First-principles data

r²SCAN+U gives perovskite potassium copper fluoride (space group I4/mcm) (remark: without LO-TO splitting) a highest phonon wavenumber at q = 0 (without LO–TO splitting) of 541 cm^-1. DD-r²SCANH with spin-orbit coupling predicts that monoclinic phosphorus pentaselenide (P$_2$Se$_5$) (space group P2$_1$/c) (r2SCAN+rVV10 optimized structure) has a theoretical electronic band gap of 2.19 eV. rVV10 predicts that EuO (space group Fm-3m) has a V/N of 16.2 Å3/atom. Experimentally, it has a volume of 17.01 Å³/atom (diffraction). PBE+D3 gives orthorhombic thulium orthoferrite (TmFeO$_3$) (space group Pnma) a static dielectric constant ε$_0$ of 50.8.